crystal & space group & case & experimental value & theory & remark & result \\
\hline
triclinic Nb₅Mo₅Si₆ & P1 & Nᵢ⁰ defect, 32-atom cell & - & GGA-PBEsol & - & density of states within about 0.4 eV of the Fermi energy 0.584 states/eV per atom \\
Cu2HgSnSeTe3 & Cm & Br substituting for Se, 1 in 4 & - & HSE & - & density of states within about 0.4 eV of the Fermi energy 0.096 states/eV per atom \\
HfGa2-type TiAl₂ & - & Ni(Ti) defect, 1 in 8 & - & r²SCAN & - & density of states within about 0.4 eV of the Fermi energy 0.440 states/eV per atom \\
monoclinic Ag₉Cu₃Sn₄ & Pm & Pb(Sn) defect (site 4 of 4), 1 in 8 & - & r2SCAN+SOC & doubtful & density of states within about 0.4 eV of the Fermi energy 0.279 states/eV per atom \\
D019 MoIr₃ & - & Nb(Mo) defect, 25% Nb & - & GGA-PBEsol & - & density of states within about 0.4 eV of the Fermi energy 0.555 states/eV per atom \\
tetragonal Cu₅Al₁₁ & P4mm & Pt(Cu) defect (site 2 of 5), 10% Pt & - & TASK & - & density of states within about 0.4 eV of the Fermi energy 0.312 states/eV per atom \\
orthorhombic Mg₇Pt₂Au₂ & Imm2 & Li(Mg) defect (next to 1 Au, 8 Mg and 3 Pt), 7.14% Li & - & HSE & - & density of states within about 0.4 eV of the Fermi energy 0.286 states/eV per atom \\
Hf2PdCu2 & P4/mbm & Ag substituting for Pd, 1 in 6 & - & optB86b-vdW & - & density of states within about 0.4 eV of the Fermi energy 0.806 states/eV per atom \\
rock-salt indium arsenide & Fm3̄m & Ni(In) defect, 1 in 16 & - & r2SCAN+rVV10 & - & density of states within about 0.4 eV of the Fermi energy 0.470 states/eV per atom \\
Sr5CaZn4Ga2 & P3m1 & - & - & AM05 & - & density of states within about 0.4 eV of the Fermi energy 0.595 states/eV per atom \\
A15 Nb₃Rh & - & Pb(Rh) defect, 1 in 8 & - & r2SCAN+rVV10 & - & density of states within about 0.4 eV of the Fermi energy 0.878 states/eV per atom \\
Co2FeAl & Fm-3m & Cu substituting for Fe, 25% Cu & - & r²SCAN & - & density of states within about 0.4 eV of the Fermi energy 0.510 states/eV per atom; spin polarization near the Fermi level -31.82 %; net spin magnetisation per cell 18.6 μ_B; highest spin moment of any atom 2.999 μ_B \\
tetragonal Nb₂VPd₉ & P4/mmm & Va(Nb)⁰ defect, 24-atom cell & - & GGA-PBEsol & - & density of states within about 0.4 eV of the Fermi energy 0.670 states/eV per atom; spin polarization near the Fermi level 47.92 %; net spin magnetisation per cell 2.484 μ_B; highest spin moment of any atom 1.578 μ_B \\
FeCo2NiSe6 & R3 & Pt substituting for Co (site 2 of 2), 1 in 6 & - & HSE & - & density of states within about 0.4 eV of the Fermi energy 0.334 states/eV per atom \\
tetragonal BaNb₇O₉ & P4/mmm & - & - & optB88-vdW & - & density of states within about 0.4 eV of the Fermi energy 0.287 states/eV per atom \\
tetragonal YZrSb & I4/mmm & V(Zr)⁰ defect, 30-atom cell & - & HSE & - & density of states within about 0.4 eV of the Fermi energy 0.764 states/eV per atom \\
triclinic La₃CoC₄ & P1̄ & - & - & GGA-PBEsol & - & density of states within about 0.4 eV of the Fermi energy 0.333 states/eV per atom \\
cubic V₃W & Fm3̄m & Va(W)⁰ defect, 32-atom cell & - & WC & - & density of states within about 0.4 eV of the Fermi energy 1.349 states/eV per atom \\
B2 WMo & Pm3̄m & - & - & LDA (VWN) & - & density of states within about 0.4 eV of the Fermi energy 0.559 states/eV per atom \\
cubic HfCo₅ & F4̄3m & V(Hf)⁰ defect, 24-atom cell & - & HSE & - & density of states within about 0.4 eV of the Fermi energy 0.312 states/eV per atom \\
Ti2Al & I4/mmm & - & - & DFT-LDA & - & density of states within about 0.4 eV of the Fermi energy 0.922 states/eV per atom \\
rhombohedral Mg₄Pd₃ & R3̄ & Ag(Pd) defect, 1 in 12 & - & HSE & doubtful & density of states within about 0.4 eV of the Fermi energy 0.322 states/eV per atom \\
monoclinic TaW₂MoSi₈ & C2/m & Cᵢ⁰ defect, 36-atom cell & - & HISS & - & density of states within about 0.4 eV of the Fermi energy 0.149 states/eV per atom \\
RbBi2 & Fd-3m & Pb substituting for Bi, 1 in 16 & - & r²SCAN & doubtful: the k-mesh, or the interpolation on it, may be too coarse & density of states within about 0.4 eV of the Fermi energy 0.295 states/eV per atom \\
tetragonal NiCu₅Al₂ & P4/mmm & Ni(Cu)⁰ defect (next to 4 Al, 6 Cu and 2 Ni), 32-atom cell & - & HSE & - & density of states within about 0.4 eV of the Fermi energy 0.286 states/eV per atom \\
monoclinic V₅Ni & C2/m & Cr(V) defect (site 1 of 3), 1 in 20 & - & r²SCAN & - & density of states within about 0.4 eV of the Fermi energy 1.151 states/eV per atom \\
rhombohedral TiBiAl₂O₆ & R3 & Ru(Ti) defect, 1 in 4 & - & HSE & - & density of states within about 0.4 eV of the Fermi energy 0.138 states/eV per atom; spin polarization near the Fermi level 72.63 %; net spin magnetisation per cell 2 μ_B; highest spin moment of any atom 0.539 μ_B \\
cubic ZrNbAl₄ & F4̄3m & V(Nb)⁰ defect, 24-atom cell & - & optB88-vdW & - & density of states within about 0.4 eV of the Fermi energy 0.533 states/eV per atom \\
hexagonal SrRh₂ & P6₃/mmc & - & - & GGA-PBEsol & - & density of states within about 0.4 eV of the Fermi energy 1.017 states/eV per atom \\
cubic cupric oxide (CuO) & Fm3̄m & - & CuO (C2/c): shear modulus 47 GPa (polycrystal, measured elastic data extrapolated to full density), Young's modulus 125 GPa (polycrystal, measured elastic data extrapolated to full density) & vdW-DF3-opt2 & - & density of states within about 0.4 eV of the Fermi energy 0.727 states/eV per atom; Hill shear modulus 36.80 GPa; Young's modulus E in the Hill approximation 104.0 GPa; second-order elastic constant C11 231.0 GPa; second-order elastic constant C12 181.0 GPa; second-order elastic constant C44 47.65 GPa \\
trigonal Hf₆PtTe₂ & P31m & V(Te)⁰ defect, 27-atom cell & - & r²SCAN & - & density of states within about 0.4 eV of the Fermi energy 0.671 states/eV per atom \\
NpSb & Fm-3m & Bi substituting for Sb, 1 in 16 & - & GGA-PBEsol & - & density of states within about 0.4 eV of the Fermi energy 3.525 states/eV per atom; spin polarization near the Fermi level 94.90 %; net spin magnetisation per cell 63.04 μ_B; highest spin moment of any atom 3.615 μ_B \\